Simulation summary

Task: estimate the LDA result for MgGaInO4 [R3m, No. 160].
Answer: calculated smallest direct gap 2.224 eV

Task: estimate the HSE06+D3 result for PS2 [C2, No. 5] (using the AsS2 cell parameters).
Answer: calculated smallest direct gap 3.059 eV

Task: estimate the HSE03 result for WTe2 [P-6m2, No. 187] (biaxially strained by -1.5% in the (0001) plane).
Answer: calculated smallest direct gap 1.452 eV

Task: estimate the GW (G0W0 from PBEsol) result for Al5InP2Sb4 [Cm, No. 8].
Answer: calculated smallest direct gap 0.923 eV

Task: estimate the PBEsol result for Ga2CaTe4 [Cccm, No. 66] (remark: doubtful: the gap is so narrow that the bands may be crossed or inverted).
Answer: calculated smallest direct gap 0.420 eV

Task: estimate the LDA result for a sheet of Ge2SeTe (+3% uniaxial strain along a shortest lattice vector).
Answer: calculated smallest direct gap 0.742 eV

Q: What does TPSSh give for Ta2MgS4 [Imm2, No. 44] (under 4 GPa)?
A: The calculated smallest direct gap is 0.979 eV.

Task: estimate the HSE06+D3 result for C4Cl3CoO4Si [R3] (+1.5% uniaxial strain along [11-20], other dimensions held).
Answer: calculated smallest direct gap 5.443 eV, energy relative to the unstrained cell -0.070 meV/atom and uniaxial stress, positive in tension 0.173 GPa

Q: What does HSE06+D3 give for C6H8N2O2 [P21/c, No. 14] (under 0.5 GPa)?
A: The calculated smallest direct gap is 3.320 eV.

Task: estimate the GW (G0W0 from r²SCAN) result for Pb2Cd2S3Se [R3m].
Answer: calculated smallest direct gap 1.574 eV

Task: estimate the HSE06 result for BaGe7P12 [R-3, No. 148] (biaxially strained by +1% in the (0001) plane).
Answer: calculated smallest direct gap 1.752 eV

Q: What does SCAN+rVV10 give for Zr2Mo3WO16 [P1]?
A: The calculated smallest direct gap is 3.387 eV.

Task: estimate the HSE06 result for CS2 [P42/mnm].
Answer: calculated smallest direct gap 3.792 eV

Q: What does r2SCAN give for Al5YB2N8 [P3m1, No. 156]?
A: The calculated smallest direct gap is 2.362 eV.

Q: What does SCAN give for GaInB2As4 [Cm, No. 8] (under 10 GPa)?
A: The calculated smallest direct gap is 0.460 eV.

Task: estimate the PBEsol result for SrCaZnP2 [Cmc21] (-3% biaxial strain in the (001) plane, other dimensions held).
Answer: calculated smallest direct gap 0.996 eV

Q: What does LDA give for Sc2SeTe2 [R-3m, No. 166] (remark: doubtful: the gap is so narrow that the bands may be crossed or inverted)?
A: The calculated smallest direct gap is 0.868 eV.

Task: estimate the HSE06 result for Sn4Ge4SeSTe6 [Pm, No. 6].
Answer: calculated smallest direct gap 0.685 eV

Task: estimate the HSE06+D3 result for C8H20Cu2I2N4S4 [P-1, No. 2] (biaxially strained by -0.75% in the (010) plane).
Answer: calculated smallest direct gap 3.309 eV

Q: What does Hartree-Fock give for Ga2Sr3As4 [C2/c, No. 15] (biaxially strained by +1.6% in the (100) plane)?
A: The calculated smallest direct gap is 6.700 eV.

Task: estimate the GLLB-SC result for C4H10 [P21/c] (at 3 GPa).
Answer: calculated smallest direct gap 11.43 eV

Task: estimate the r2SCAN result for HfSi3O8 [P2/m, No. 10].
Answer: calculated smallest direct gap 2.350 eV

Task: estimate the LC-ωPBE result for AuRhSe2 [P63/mmc] (+4.5% shear strain between [0001] and [11-20]).
Answer: calculated smallest direct gap 6.124 eV, energy relative to the unstrained cell 2.075 meV/atom and shear stress 0.700 GPa

Q: What does HSE06 give for Pb3STe2 [Immm, No. 71] ((010) biaxial strain, ε∥ = +3%, ε⊥ = 0)?
A: The calculated smallest direct gap is 1.003 eV, the hole mass (harmonic mean over directions) is 0.152 m_e, the energy relative to the unstrained cell is 20.28 meV/atom and the mean in-plane stress, positive in tension is 3.171 GPa.

Task: estimate the GAM result for TlGaSSe [P63mc] (+3.6% uniaxial strain along [11-20]).
Answer: calculated smallest direct gap 0.312 eV

Q: What does HSE06 give for Pb2H2Cl4 [P21/c]?
A: The calculated smallest direct gap is 1.970 eV and the hole mass (harmonic mean over directions) is 1.177 m_e.

Q: What does HSE06 give for scheelite-type PbWO4 [I41/a]?
A: The calculated smallest direct gap is 4.636 eV.
As measured, it has an optical gap of 4.3 eV (exciton peak from polarized reflectivity).

Task: estimate the WC result for Au2Ba4SbP [P2/m, No. 10].
Answer: calculated smallest direct gap 0.347 eV

Task: estimate the HSE06 result for CuBSSe [Cc, No. 9] (biaxially strained by +0.8% in the (100) plane).
Answer: calculated smallest direct gap 2.394 eV, median energy of the optical transitions 6.743 eV, energy relative to the unstrained cell 1.382 meV/atom and mean in-plane stress, positive in tension 1.779 GPa

Task: estimate the WC result for AlInY2N4 [C2/m, No. 12].
Answer: calculated smallest direct gap 1.833 eV

Task: estimate the LAK result for ScBiO3 [R3m, No. 160].
Answer: calculated smallest direct gap 2.040 eV

Task: estimate the HSE06 result for quartz-type GeO2 (ε_[0001] = -1%, uniaxial).
Answer: calculated smallest direct gap 5.642 eV
Measurements on unstrained GeO2 (hexagonal, quartz type, P3121) find a band gap of 6.6 eV.